{"formula": "BN", "sg": "P-6m2", "case": "at 3 GPa", "xc": "GFN1-xTB (tight binding)", "volume [Å³ per atom]": 8.2, "observed": "BN (F-43m) at ambient pressure: volume 5.91 Å³/atom (diffraction)"}
{"formula": "Ga2AlNAs2", "sg": "No. 119", "case": "P = 2.5 GPa", "xc": "PBEsol", "volume [Å³ per atom]": 17.9}
{"formula": "HfNbP", "sg": "No. 189", "xc": "PET-MAD-S 1.6 (machine-learned potential)", "volume [Å³ per atom]": 16.7}
{"formula": "CaAg2Sn3", "sg": "P6/mmm", "xc": "r2SCAN", "volume [Å³ per atom]": 25.8}
{"formula": "magnesite (MgCO3)", "sg": "R-3c", "case": "at 10 GPa", "xc": "optPBE-vdW", "volume [Å³ per atom]": 8.8, "observed": "MgCO3 (R-3c) at ambient pressure: volume 9.32 Å³/atom (diffraction)"}
{"formula": "TaNiSi", "sg": "No. 216", "xc": "TM", "volume [Å³ per atom]": 14.7}
{"formula": "Ag2HgGeS4", "sg": "No. 82", "xc": "HSE06", "volume [Å³ per atom]": 23.4}
{"formula": "Ba3SrMg2P4", "sg": "No. 8", "xc": "PBEsol", "volume [Å³ per atom]": 28.6}